First-principles data

formula; symmetry; system; lab value; method; volume per atom [Å3/atom]
Ag2CdGeTe2Se2; C2; -; -; r²SCAN+rVV10; 28.8
N4 Zn1 Zr6; #194; -; -; r²SCAN; 14.7
Ir2 Ni1 Ti1; #123; -; -; r²SCAN; 13.4
La3 Ni3 Sb4; #220; -; -; r²SCAN; 23.3
Ge4 Ni4 Zr3; #71; -; -; r²SCAN; 15.0
B2 Co5 Ti3; #127; -; volume = 10.95 Å³/atom (diffraction); r²SCAN; 10.8
Co2 Fe7; #164; -; -; r²SCAN; 11.5
O32 Ru1 Sr16 V7; #12; -; -; r²SCAN+U; 13.3
chalcopyrite BeGeP2; -; -; -; r²SCAN+rVV10; 17.4
Cu3 Na1 Te2; #166; -; -; r²SCAN+rVV10; 20.2
Ge1 Hf2 Ni1; #11; -; -; r²SCAN; 17.3
S3 Sc4; #65; -; -; r²SCAN; 19.1
Au2 Se2 Sr1; #141; -; -; r²SCAN; 27.0
lutetium scandate; #185; -; -; r²SCAN; 12.9
Cu1 K2 O4 Ta1; #123; -; -; r²SCAN; 15.1
Ba2 N2 Ni3; #41; spin-paired calculation; -; r²SCAN; 19.3